According to BLYP, BaFe₂Se₃ (space group No. 62) has a μ_spin(Fe) of 2.93 μ_B. As measured, it has an ordered moment of 2.8 μB (orthorhombic Pnma, powder, for Fe, neutron scattering). According to vdW-DF2, Ba2HgS5 (space group Pnma) has a unit cell dimension a of 12.531 Å, a length of lattice vector b of 8.951 Å and a unit-cell parameter c of 8.635 Å. Experiment gives Ba2HgS5 (Pnma) a = 12.19, b = 8.677, c = 8.371 Å (293 K, diffraction, on the paper's own axes).